crystal  space group  functional  cell volume per atom [Å³ per atom]  lab value
La₂Pd₃PtGa₃Al₃  P3m1, trigonal  PET-MAD-S 1.6 (machine-learned potential)  18.4  -
ordered Sb₂S₁.₅Te₁.₅  Cm, monoclinic  SevenNet-l3i5 (machine-learned potential)  31.6  -
hexagonal CdTe  P6₃mc, hexagonal  PET-OMAD-S (machine-learned potential)  34.3  CdTe (F-43m): volume = 34.01 Å³/atom (diffraction)
NiCu2  Immm  EAM (force field)  11.5  -